{"formula": "Au2CuSn", "sg": "P-6m2", "xc": "PET-OMat-S (machine-learned potential)", "remark": "doubtful: it relaxed to a cell whose proportions differ from the given one's by over 8%", "min. optical phonon freq. at Γ (imag. as negative) [1/cm]": 63.95}
{"formula": "hcp titanium", "case": "[0001], [1-100] shear strain component = +3.6%", "xc": "revPBE", "calculated energy band gap [eV]": 0.00, "observed": "unstrained Ti (P63/mmc): band gap 0 eV (a metal, no gap)"}
{"formula": "TiSi2O6", "sg": "C2", "case": "biaxially strained by -1.5% in the (001) plane", "xc": "rigid-ion Morse (force field)", "mean atomic volume [Å³/atom]": 14.0}
{"formula": "Sr2AlBiO6", "sg": "Fm-3m", "case": "at the lattice parameters of Sr2AlTaO6", "xc": "DFT (PBE)", "mean NN distance [Å]": 2.075, "⟨dNN⟩ (Bi site, 6-fold coordination) [Å]": 2.053}
{"formula": "CoTi", "sg": "Pm-3m", "case": "pressure: 6 GPa", "xc": "DFT (PBEsol)", "lattice parameter a [Å]": 2.903, "crystallographic density Dx [g/cm3]": 7.250, "mean NN distance [Å]": 2.514, "⟨dNN⟩ (Ti site, 8-fold coordination) [Å]": 2.514, "observed": "CoTi (bcc, Pm-3m) at ambient pressure: a = 2.991 Å (X-ray diffraction)"}
{"formula": "elpasolite caesium silver antimony chloride", "case": "biaxially strained by +2% in the (110) plane", "xc": "r2SCAN meta-GGA", "mean atomic volume [Å³/atom]": 31.2, "observed": "unstrained Cs2AgSbCl6 (Fm-3m): volume 30.32 Å³/atom (213 K, diffraction)"}
{"formula": "Mo2S3Se", "sg": "P-3m1", "case": "+3% biaxial strain parallel to (0001), zero out-of-plane strain", "xc": "DFT-LDA", "conduction-band effective mass [m₀]": 0.58}
{"formula": "Cs5RbBr6", "sg": "P2/m", "case": "-2.4% uniaxial strain along [100]", "xc": "PET-OMAD-S+D3(BJ) (machine-learned potential)", "mean atomic volume [Å³/atom]": 34.5}
{"formula": "zincblende tin monocarbide", "sg": "F-43m", "xc": "SCAN", "calculated lowest direct band-gap energy E_dir [eV]": 0.839}
{"formula": "TaNbP2", "sg": "Imm2", "xc": "DFT (PBEsol)", "bulk modulus K [GPa]": 211}
{"formula": "AsGa2Al3N6", "sg": "Cm", "xc": "MACE-MPA-0 (machine-learned potential)", "mean atomic volume [Å³/atom]": 11.8}
{"formula": "MnFe3Ge8", "sg": "C222", "case": "-1% uniaxial strain along [010]", "xc": "DFT-LDA", "mean atomic volume [Å³/atom]": 13.3}
{"formula": "InGaAlSb3", "sg": "Imm2", "case": "uniaxial strain ∥ [001]: +1%", "xc": "PBE+D3", "strain energy [meV/atom]": 0.458, "uniaxial stress (tension positive) [GPa]": 0.472}
{"formula": "ZrWO5", "sg": "Pmm2", "case": "pressure: 10 GPa", "xc": "PET-MAD-S 1.6 (machine-learned potential)", "mean atomic volume [Å³/atom]": 12.3}
{"formula": "NaLiTaNbO6", "sg": "R3", "case": "+3.6% biaxial strain parallel to (0001), zero out-of-plane strain", "xc": "HSE06@PBE", "calculated lowest direct band-gap energy E_dir [eV]": 4.901}
{"formula": "Sn7Si", "sg": "P-43m", "xc": "GFN1-xTB (tight binding)", "mean atomic volume [Å³/atom]": 32.5}